Simulation summary

formula  space group  case  method  result  measured
AlGa₂ScN₄  Pm, #6  +1% uniaxial strain along [010]  SevenNet-l3i5 (machine-learned potential)  strain energy 0.815 meV/atom; applied uniaxial stress (σ > 0 for tension) 2.139 GPa  -
In₅Al₃O₁₂  P1, #1  -  PBE0@PBE  calculated bandgap 3.91 eV  -
Pt2Ir2SiGe3  Pm  -  PET-OMat-S (machine-learned potential)  heat of formation -0.49 eV atom⁻¹  -
CuGeO₂  P4/nmm, #129  -  rVV10  volume 13.9 Å3/atom  -
FeCoCuF₆  P321, #150  -  PBE+U  volume 12.2 Å3/atom  -
Cr₂As₂O₇  C2/m, #12  -  r2SCAN  net magnetic moment μ 0.00 μB/atom  -
L1₀-ordered AgAu  -  -1.5% uniaxial strain along [100]  PBE  volume 17.8 Å3/atom  -
AlGa₂As₃  P3m1, #156  P3m1 order with 33% unlike pairs  PBE  heat of formation -0.38 eV atom⁻¹  -
Cd₄PTe₂Br  Pmm2, #25  -  GLLB-SC  electron band mass 0.11 m0  -
rutile VO2  P42/mnm  spins alternating (001) planes  PBE  volume 9.9 Å3/atom  VO2 (P42/mnm): volume = 9.77 Å³/atom (diffraction)
ZnHgCdTe₃  P3m1, #156  -  PET-OMAD-S (machine-learned potential)  compression modulus 42 GPa  -
WNbS4  P-6m2  at 1.5 GPa  rev-vdW-DF2  lattice parameter a 3.230 Å; c-axis lattice parameter 12.00 Å; theoretical density 6.207 g/cm³; mean nearest-neighbor separation 2.439 Å; average distance from the Nb site to its 6 nearest neighbors 2.454 Å  -